Simulation summary

V2Pd3Sb4 (space group P6_3/mmc) / PBE / total magnetic moment per atom 0.1 μB per atom
AlMn3Ir4 (space group Im-3m) / PBEsol / total magnetic moment per atom 1.5 μB per atom
LaSbFe2O6 (space group R3) / PBEsol / total magnetic moment per atom 0.6 μB per atom
NiCo2Fe (space group P-6m2) / PBEsol / total magnetic moment per atom 1.5 μB per atom
Gd3K2CsF12 (space group Cm) / PBE+U / total magnetic moment per atom 1.2 μB per atom
MnN2O6 (space group Pa-3), uniaxial strain ∥ [111]: +2% / PBEsol / total magnetic moment per atom 0.6 μB per atom
cobalt aluminide (space group R-3m) / RPBE / total magnetic moment per atom 0.4 μB per atom
vanadium dioxide (space group I4_1/amd) / revPBE / total magnetic moment per atom 0.3 μB per atom
Sn3NiNaO8 (space group Cm) / PBE+U / total magnetic moment per atom 0.1 μB per atom
Ni3Co3Fe2 (space group P-4m2), biaxially strained by -1% in the (001) plane / LDA / total magnetic moment per atom 1.4 μB per atom
RuVBa2O6 (space group P4/mmm), +2.4% shear deformation between [100] and [001] / LDA (remark: doubtful) / total magnetic moment per atom 0.1 μB per atom
Mn3SSe2 (space group C2/m), biaxially strained by +4.5% in the (010) plane / LDA / total magnetic moment per atom 0.0 μB per atom
CoWTa (space group P3m1), lattice parameters set to TaWMo values / PBEsol / total magnetic moment per atom 0.3 μB per atom
Co2Ni2Cu (space group R-3m), -3% biaxial strain in the (0001) plane / PBEsol / total magnetic moment per atom 0.9 μB per atom
AgMo2Te4 (space group Fd-3m), lattice parameters set to Cr2AgTe4 values / PBEsol / total magnetic moment per atom 0.5 μB per atom
ordered CoNiSn0.5Ge0.5 (space group P3m1) / PBEsol / total magnetic moment per atom 0.0 μB per atom
Co2RhFe3 (space group Pmma) / LDA / total magnetic moment per atom 2.2 μB per atom
BiMn2I (space group P3m1) / PBEsol / total magnetic moment per atom 0.0 μB per atom
Al2CoIr (space group P4/mmm), uniaxial strain ∥ [001]: +3.6% / PBEsol / total magnetic moment per atom 0.1 μB per atom
Mo3TaS5Se3 (space group P3m1), (0001) biaxial strain, ε_∥ = +3%, ε_⊥ = 0 / rev-vdW-DF2 / total magnetic moment per atom 0.0 μB per atom
TiFe2BaO6 (space group R3) / SCAN / total magnetic moment per atom 0.0 μB per atom
CoFe2MnB2 (space group Cm), biaxially strained by +0.8% in the (001) plane / r2SCAN / total magnetic moment per atom 1.5 μB per atom
MnAg2Sn (space group Fm-3m), on the lattice of MnRh2Sn / r2SCAN+rVV10 / total magnetic moment per atom 1.0 μB per atom
OsTaBi2O8 (space group I-4) / PBE / total magnetic moment per atom 0.1 μB per atom
Co8TiNb2Ta (space group P3m1), uniaxial strain ∥ [0001]: +1.5% / r2SCAN (remark: doubtful) / total magnetic moment per atom 0.9 μB per atom
VPbO3 (space group P4mm) / LDA+U / total magnetic moment per atom 0.0 μB per atom
FeMnBr4, 2D sheet, uniaxial strain of +1% in the sheet plane, transverse to the shortest primitive vector / PBEsol / total magnetic moment per atom 1.5 μB per atom
chromium niobate (space group Cmmm) / PBEsol / total magnetic moment per atom 0.5 μB per atom
AlFe3Ge (space group Pm-3m) / LAK / total magnetic moment per atom 1.3 μB per atom
ordered Cd0.5Zn0.5Mn2O4 (space group F222) / LDA+U / total magnetic moment per atom 0.0 μB per atom
hcp cobalt (space group P6_3/mmc), biaxially strained by -3% in the (0001) plane / r2SCAN / total magnetic moment per atom 1.8 μB per atom [experiment: unstrained Co (hcp, P63/mmc): saturation moment per atom = 1.715 μB (0 K)]
pyrochlore Mn2Y2O7, magnetic ordering: ferromagnetic / PBE+U / total magnetic moment per atom 0.5 μB per atom [experiment: Mn2Y2O7 (Fd-3m): saturation moment per atom = 0.4818 μB (powder, 5 K, magnetization versus field)]